Calculated properties

Compound; Space group; Case; Theory; Theoretical band gap [eV]; measured
Ag1 Al1 Ga4 Se8; P-42m, #111; -; HISS+SOC; 1.94; -
In2 K2 Pb1 Sn1; P4mm, #99; -; HSE06 hybrid DFT; 0.00; -
Zn5S4Se; I-4; -; HSE06 hybrid DFT; 3.16; -
Hf1 In1 Se2; R-3m, #166; -; r2SCAN meta-GGA; 0.00; -
Mn1 Te1; Cmc2_1, #36; (100) biaxial strain, ε = -1.2%; AM05+U; 2.15; unstrained Mn1 Te1 (P63/mmc): band gap = 1.27 eV
As1 Na1 Te2 Zr2; R-3m, #166; -; HISS; 0.00; -
C1 Si1; P4_2/mnm, #136; -3% uniaxial deformation along [100]; PBE0; 3.66; unstrained C1 Si1 (4H, P63mc): band gap = 3.2 eV (298 K)
Ag1 Au1 Ca2; P4/mmm, #123; -; HSE12s; 0.00; -